First-principles data

InAl2P2As (space group I-4m2); GW (G₀W₀@PBE); calculated E_g 2.1 eV
TiAl3 (space group Fmmm, no. 69); DFT-PBEsol; calculated E_g 0.0 eV; vs observed: TiAl3 (phase not stated): band gap 0 eV (metallic, no gap)
KRhO2 (space group R-3m, no. 166); HSE06@PBE; calculated E_g 3.1 eV
cubic Mg2Si; DFT-HSE06; calculated E_g 0.6 eV; vs observed: band gap 0.77 eV (extrapolated to 0 K)